Computed values

compound & symmetry & system & functional & remark & highest-frequency Γ mode without LO–TO splitting [cm⁻¹] & experimental value \\
\hline
Y$_{2}$GeS & R$\bar{3}$m & - & HSE & without LO-TO splitting & 242 & - \\
Hg$_{5}$Se$_{4}$Te & R3m & +1.2% strain applied along the [0001] axis & Stillinger-Weber (force field) & without LO-TO splitting & 212 & - \\
WC-type MoP & - & +1.6% strain applied along the [1$\bar{1}$00] axis & HSE & without LO-TO splitting & 421 & unstrained MoP (P-6m2): highest zone-centre phonon = 409 cm⁻¹ (single crystal, Raman at room temperature) \\
Zn$_{2}$MgF$_{6}$ & P$\bar{3}$1m & pressurized to 4 GPa & GGA-PBEsol & without LO-TO splitting & 493 & - \\
S & Cmme & at 0.5 GPa & rVV10 & without LO-TO splitting & 702 & S (Fddd) at ambient pressure: highest zone-centre phonon = 476.8 cm⁻¹ (vibrational spectroscopy below 20 K) \\
BaSrPb4Te6 & C2/m & -3.6% uniaxial strain along [010] & r²SCAN & without LO-TO splitting & 141 & - \\
NaKCsSb & P$\bar{3}$m1 & -3% strain applied along the [11$\bar{2}$0] axis & GGA-PBEsol & without LO-TO splitting & 160 & - \\
CoKO$_{2}$ & P4/nmm & under biaxial strain of -2% in the (001) plane & PET-OMat-S (machine-learned potential) & not the ground state; without LO-TO splitting & 734 & - \\
SnGeC$_{6}$ & P3m1 & - & GGA-PBEsol & without LO-TO splitting & 1158 & - \\
ZnV$_{5}$ & Cmmm & - & HSE & without LO-TO splitting & 322 & - \\
L12 PdNi$_{3}$ & - & - & SevenNet-0 (machine-learned potential) & without LO-TO splitting & 249 & - \\
NaCl-type SrO & - & +0.75% strain applied along the [001] axis & r²SCAN & without LO-TO splitting & 222 & unstrained SrO (Fm-3m): highest zone-centre phonon = 227 cm⁻¹ (infrared dielectric response) \\
Ga$_{3}$In$_{3}$N$_{4}$Sb$_{2}$ & P3m1 & - & PET-MAD-S 1.6 (machine-learned potential) & without LO-TO splitting & 655 & - \\
NbAlO$_{4}$ & I$\bar{4}$m2 & relaxed from the Imm2 structure & GGA-PBEsol & without LO-TO splitting & 695 & - \\
HgSn$_{3}$SeTe$_{3}$ & Amm2 & - & GGA-PBEsol & without LO-TO splitting & 138 & - \\
wurtzite InP & P6$_{3}$mc & - & Vashishta (force field) & without LO-TO splitting & 358 & InP (F-43m): highest zone-centre phonon = 304 cm⁻¹ (at room temperature, by Raman scattering, on a single crystal) \\
Cd$_{5}$SeTe$_{4}$ & Imm2 & - & GGA-PBEsol & without LO-TO splitting & 179 & - \\
ZnGa2SiAs4 & I-42m & -2% biaxial strain in the (100) plane & HSE & without LO-TO splitting & 406 & - \\
Cu2SnO2 & C2/c & - & r²SCAN & without LO-TO splitting & 578 & - \\
AlRuHf$_{4}$C$_{2}$ & P$\bar{6}$m2 & - & PET-OMat-S (machine-learned potential) & without LO-TO splitting & 549 & - \\
LiSi$_{2}$P$_{3}$ & Imm2 & applied [001]–[100] shear of +2.25% & SevenNet-l3i5 (machine-learned potential) & without LO-TO splitting & 489 & - \\
SnGeAs$_{2}$ & I$\bar{4}$2d & - & HSE & without LO-TO splitting & 267 & - \\
CaGeF6 & Fm-3m & - & GGA-PBEsol & without LO-TO splitting & 648 & - \\
Pb$_{4}$SiGe$_{3}$ & Pmm2 & - & SevenNet-l3i5 (machine-learned potential) & doubtful: it relaxed to a cell whose proportions differ from the given one's by over 8%; without LO-TO splitting & 357 & - \\